Calculated properties

According to PET-OMat-S (machine-learned potential), alpha-quartz germanium dioxide (space group P3221) (-2% biaxial strain in the (10-10) plane) has a volume of 14.0 Å³/atom. In experiments on unstrained GeO2 (P3121), the volume is 13.54 Å³/atom (298 K, diffraction).

At the r2SCAN+D4 level, tetragonal Li4NH (lithium nitride hydride) (space group I41/a) shows a volume of 9.5 Å³/atom. Experiment gives it a volume of 9.79 Å³/atom (293 K, diffraction).

According to PBE+D3, Si5C4Ge (space group Cm) (-0.5% uniaxial strain along [100]) has a computed bandgap of 0.00 eV.

According to GGA-PBE, 2H-YCuO2 (space group P63/mmc) (remark: doubtful) has a hole effective mass m_h* harmonically averaged over directions of 1.734 m₀.

At the r²SCAN level, tetragonal Sr3HfTi2O9 (space group P4/mmm) (+2.4% uniaxial strain along [001]) shows a volume of 12.8 Å³/atom.

At the GGA-PBEsol level, monoclinic YScSi2O7 (space group C2/c) (C2 order with 33% unlike pairs) shows an average electron effective mass of 2.48 m₀.

According to PET-OMAD-S (machine-learned potential), tetragonal Ti2PdZn (space group P4/mmm) (-1% biaxial strain in the (001) plane) (remark: doubtful: it relaxed to a cell whose proportions differ from the given one's by over 8%) has a strain energy of 0.435 meV atom⁻¹ and an average in-plane stress (tensile positive) of -0.429 GPa.

According to GGA-PBE, orthorhombic HfTi2SnO8 (space group Imm2) has a hole effective mass m_h* harmonically averaged over directions of 2.105 m₀.

At the r2SCAN+SOC level, tetragonal MoReS6 (space group P4/m) (at 8 GPa) shows a density of states N(E) averaged over approximately E_F ± 0.2 eV of 0.316 states/eV per atom.

According to GW (G0W0@PBE), monoclinic ordered Hf0.5Ti0.5GeO4 (space group C2/m) (-1% biaxial strain in the (010) plane) has a computed direct band gap of 3.159 eV.

According to SCAN, tetragonal ordered Rb0.6Na0.4Br (space group I4/mmm) (at 6 GPa) has a computed bandgap of 5.01 eV.

At the PET-OMat-S (machine-learned potential) level, triclinic ordered Si2.25Ge0.75N4 (space group P1) (-0.5% biaxial strain in the (100) plane) shows a strain energy of 0.761 meV atom⁻¹ and an average in-plane stress (tensile positive) of -2.183 GPa.

According to GGA-PBEsol, zinc-blende Si0.5Ge0.5 (-0.75% biaxial strain in the (001) plane) has a wavenumber of the lowest-lying optical phonon at the Brillouin zone centre (negative if imaginary) of 409.5 cm^-1.

According to DFT-LDA, AlCu (space group P-6m2) (+1.6% biaxial strain in the (0001) plane) (remark: without LO-TO splitting) has a highest optical phonon frequency at Γ of 318 cm^-1.

At the MS2 level, cubic Fe3Ga (space group Fm-3m) (on the lattice of Fe3Si) shows a density of states N(E) averaged over approximately E_F ± 0.2 eV of 0.808 states/eV per atom, a mean carrier speed at the Fermi energy of 2.810 10⁵ m/s, a spin polarization P close to the Fermi level of -28.64 % and a maximum local spin moment of 2.235 μ_B. Measurements on unstrained Fe3Ga (Fm-3m) find an ordered moment of 1.7 μB (for Fe).

At the DFT-LDA level, trigonal ordered Al0.5Ga0.5N (space group P3m1) shows a computed direct band gap of 3.019 eV.